DFT results

r²SCAN predicts that LaMg5Ga2 [Immm] has a ΔH_f of -0.3 eV/atom.
r²SCAN gives RbAg2Sc3Te6 [C2/m] a net magnetic moment μ of 0.0 μ_B/atom.
AMSET without the carriers' screening of phonons (r2SCAN's bands fitted to HSE06's, with spin-orbit coupling) gives CdAg2GeTe4 [Pc] (temperature: 600, bands: hse06, carriers: holes, doping: 19) a μ_p at 600 K from AMSET of 38 cm²/(V s), a hole drift mobility along the second-best axis at T = 600 K from AMSET of 39 cm²/(V s), a relative contribution of polar optical phonons to hole scattering in the pure crystal at 600 K of 90 %, an inverse hole lifetime due to polar phonons in the impurity-free crystal at 600 K of 65.2 per ps, a hole drift mobility μ computed using AMSET at a carrier density of 10¹⁹ cm⁻³ and 600 K of 31 cm²/(V s) and an AMSET electrical conductivity at 600 K for a hole concentration of 10¹⁹ cm⁻³ of 50 S/cm.
r2SCAN+U gives VMn5O8 [C2/m] an atomic volume of 12 Å³ per atom.
HSE06 predicts that V2Te2O9 [Fdd2] has a ΔH_f of -1.7 eV/atom.
r2SCAN+U gives CoBiTeO6 [P-31c] an incompressibility of 160 GPa.
r²SCAN predicts that the (210) face of ZnNi4Zr [F-43m] (no spin) has a γ_surf of 2.4 J m-2.
r²SCAN gives Cu4KSe3 [P4/mmm] an intrinsic resistivity at 300 K of 82 μΩ-cm. In the lab, Cu4KSe3 (P4/mmm) shows a resistivity of 180 μΩ cm (single crystal, 300 K, dc four-probe).
r²SCAN predicts that γ-orthorhombic elemental boron has an atomic volume of 7 Å³ per atom. As measured, B (R-3m) has a volume of 7.87 Å³/atom (diffraction).
Boltzmann equation in r2SCAN, with Cl's mass set to 79.9 predicts that MoSmO4Cl [C2/m] (temperature: 300, mass of: Cl, mass: 79.9) has a Tr(κ_ph)/3 at T = 300 K from the phonon Boltzmann equation at the r2SCAN level, with one atomic species assigned a different mass of 1.87 W/m·K, a largest eigenvalue of κ_lat (r2SCAN, phonon BTE, T = 300 K, one element's mass altered) of 2.44 W/m·K, a r2SCAN BTE phonon thermal conductivity κ_ph in the direction of poorest heat conduction at 300 K, with one element assigned a different mass of 1.41 W/m·K, a ratio of κ_ph along the most conductive direction to that along the least conductive at 300 K with one element assigned a different mass (Boltzmann transport, r²SCAN meta-GGA) of 1.73, a κ_lat (avg., isotopically pure, 300 K, r2SCAN-BTE, mass of one element modified) of 1.88 W/m·K and an average frequency-normalised phonon broadening at 300 K from Boltzmann transport in r2SCAN with a modified mass for one element of 4.42 %.
HSE06 gives PtK2C2 [P-3m1] a net magnetic moment μ of 0.0 μ_B/atom.
Boltzmann equation in the hybrid HSE06 gives tetragonal strontium nickel molybdate a proportion of lattice thermal conductivity due to interband phonon tunnelling at 300 K (Boltzmann transport, HSE06) of 18.70 % and a mean phonon Γ/ω (HSE06, 300 K) of 3.9 %.